{"compound": "YAlO3", "space_group": "R3m", "method": "DFT-PBE", "volume [Å³ per atom]": 12.1, "measured": "YAlO3 (P63/mmc): volume 12.34 Å³/atom (diffraction)"}
{"compound": "HfZr₂NbO₈", "space_group": "Pmm2", "system": "-3% strain applied along the [100] axis", "method": "PET-MAD-S 1.6 (machine-learned potential)", "volume [Å³ per atom]": 10.9}
{"compound": "LiAuS", "space_group": "P6₃/mmc", "method": "r2SCAN+SOC", "volume [Å³ per atom]": 18.1, "measured": "LiAuS (Fddd): volume 18.69 Å³/atom (153 K, diffraction)"}
{"compound": "InGa₂AlP₄", "space_group": "Cm", "method": "PET-OMat-S (machine-learned potential)", "volume [Å³ per atom]": 22.2}
{"compound": "TaW₃S₈", "space_group": "Pmm2", "system": "at a pressure of 2 GPa", "method": "PBE+D3(BJ)", "volume [Å³ per atom]": 17.1}
{"compound": "Ga₂TeSe", "space_group": "R3m", "method": "optB88-vdW", "volume [Å³ per atom]": 28.3}
{"compound": "Y₂ScInN₄", "space_group": "Cm", "system": "biaxial ε_∥ = -1%, (001) plane", "method": "DFT-r2SCAN", "volume [Å³ per atom]": 13.2}
{"compound": "Mg3PbF8", "space_group": "Pm-3m", "method": "DFT-PBE", "volume [Å³ per atom]": 12.3}
{"compound": "Cr₃Co₃Bi₂", "space_group": "P6̄m2", "method": "DFT-PBE", "volume [Å³ per atom]": 15.3}
{"compound": "MgZn₂O₃", "space_group": "I4̄m2", "system": "biaxial ε_∥ = +1.2%, (001) plane", "method": "vdW-DF-C09", "volume [Å³ per atom]": 12.0}
{"compound": "YScGa₄N₆", "space_group": "Cm", "system": "biaxial ε_∥ = +0.8%, (100) plane", "method": "DFT-r2SCAN", "volume [Å³ per atom]": 12.9}
{"compound": "Rb₂TiF₆", "space_group": "P3̄m1", "method": "DFT-r2SCAN", "volume [Å³ per atom]": 15.9}